Calculated properties

When Ga3InS4 (P3m1, trigonal) is calculated with SevenNet-0+D3(BJ) (machine-learned potential) (remark: without LO-TO splitting), the highest phonon wavenumber at q = 0 (without LO–TO splitting) is 324 cm^-1. When wurtzite AlP (P63mc, hexagonal) (+3.38% shear strain between [11-20] and [0001]) is calculated with PBEsol (remark: without LO-TO splitting), the highest phonon wavenumber at q = 0 (without LO–TO splitting) is 433 cm^-1. We ran revPBE on CaF2-type NiSi2 (-3% uniaxial strain along [001], other dimensions held) (remark: without LO-TO splitting) and found that its highest phonon wavenumber at q = 0 (without LO–TO splitting) is 354 cm^-1. We ran PET-OMAD-S (machine-learned potential) on GaSb (P4/mmm, tetragonal) (at 3 GPa) (remark: without LO-TO splitting) and found that its highest phonon wavenumber at q = 0 (without LO–TO splitting) is 135 cm^-1. In the lab, GaSb (zinc blende, F-43m) at ambient pressure shows a highest zone-centre phonon of 225.6 cm⁻¹ (Raman scattering). When TiZrSn2O6 (P4/mmm, tetragonal) (on the lattice of Pb2ZrTiO6) is calculated with SevenNet-l3i5 (machine-learned potential) (remark: without LO-TO splitting), the highest phonon wavenumber at q = 0 (without LO–TO splitting) is 740 cm^-1. We ran PBE on half-Heusler SnAuSc (+1.5% uniaxial strain along [001]) (remark: without LO-TO splitting) and found that its highest phonon wavenumber at q = 0 (without LO–TO splitting) is 195 cm^-1. When GaInCu2Pd2 (P-6m2, hexagonal) is calculated with MACE-MPA-0 (machine-learned potential) (remark: without LO-TO splitting), the highest phonon wavenumber at q = 0 (without LO–TO splitting) is 235 cm^-1. When NbTaC2 (P-6m2, hexagonal) is calculated with PET-OMat-S (machine-learned potential) (remark: without LO-TO splitting), the highest phonon wavenumber at q = 0 (without LO–TO splitting) is 659 cm^-1. We ran PBEsol on Hf2TiC3 (I4/mmm) (remark: without LO-TO splitting) and found that its highest phonon wavenumber at q = 0 (without LO–TO splitting) is 703 cm^-1. When Sn2NiCu5 (Pmm2, orthorhombic) is calculated with MACE-MPA-0 (machine-learned potential) (remark: without LO-TO splitting), the highest phonon wavenumber at q = 0 (without LO–TO splitting) is 202 cm^-1. We ran PBE on KO3Br (R3m, rhombohedral) (remark: without LO-TO splitting) and found that its highest phonon wavenumber at q = 0 (without LO–TO splitting) is 759 cm^-1. When ZnCu2SiO4 (P-3m1, trigonal) is calculated with rigid-ion Morse (force field) (remark: without LO-TO splitting), the highest phonon wavenumber at q = 0 (without LO–TO splitting) is 1098 cm^-1. We ran PET-OMat-S (machine-learned potential) on hcp Co (P63/mmc) (remark: without LO-TO splitting) and found that its highest phonon wavenumber at q = 0 (without LO–TO splitting) is 264 cm^-1. When a 2D form of GaS is calculated with PET-OMAD-S (machine-learned potential) (remark: without LO-TO splitting), the highest phonon wavenumber at q = 0 (without LO–TO splitting) is 356 cm^-1. We ran PBE on wurtzite SiC (-1% biaxial strain in the (0001) plane) (remark: without LO-TO splitting) and found that its highest phonon wavenumber at q = 0 (without LO–TO splitting) is 824 cm^-1. As measured, unstrained SiC (3-layer polytype, F-43m) has a highest zone-centre phonon of 795 cm⁻¹ (Raman). We ran MACE-MPA-0 (machine-learned potential) on MgAl3 (Cmmm) (-3% biaxial strain in the (001) plane) (remark: without LO-TO splitting) and found that its highest phonon wavenumber at q = 0 (without LO–TO splitting) is 330 cm^-1. When Co2RhPt (R-3m, rhombohedral) is calculated with MACE-MPA-0 (machine-learned potential) (remark: without LO-TO splitting), the highest phonon wavenumber at q = 0 (without LO–TO splitting) is 228 cm^-1. We ran PET-OMat-S (machine-learned potential) on Bi2Ag3In2 (C2/m, monoclinic) (remark: without LO-TO splitting) and found that its highest phonon wavenumber at q = 0 (without LO–TO splitting) is 140 cm^-1. We ran r2SCAN+rVV10 on Bi2Te2S (R-3m, rhombohedral) (+3.6% biaxial strain in the (0001) plane) (remark: without LO-TO splitting) and found that its highest phonon wavenumber at q = 0 (without LO–TO splitting) is 189 cm^-1. We ran PBEsol on TiSiC2 (P63mc, hexagonal) (remark: without LO-TO splitting) and found that its highest phonon wavenumber at q = 0 (without LO–TO splitting) is 791 cm^-1. We ran LDA on MoSeTe (P63mc) (at 8 GPa) (remark: without LO-TO splitting) and found that its highest phonon wavenumber at q = 0 (without LO–TO splitting) is 339 cm^-1. When a 2D form of TaTe2 (+1.5% biaxial strain in its plane) is calculated with PBE (remark: without LO-TO splitting), the highest phonon wavenumber at q = 0 (without LO–TO splitting) is 195 cm^-1. We ran SevenNet-0 (machine-learned potential) on In3AlO6 (R3, rhombohedral) (remark: without LO-TO splitting) and found that its highest phonon wavenumber at q = 0 (without LO–TO splitting) is 597 cm^-1. When hcp Os (+1.5% biaxial strain in the (0001) plane) is calculated with r2SCAN (remark: without LO-TO splitting), the highest phonon wavenumber at q = 0 (without LO–TO splitting) is 222 cm^-1.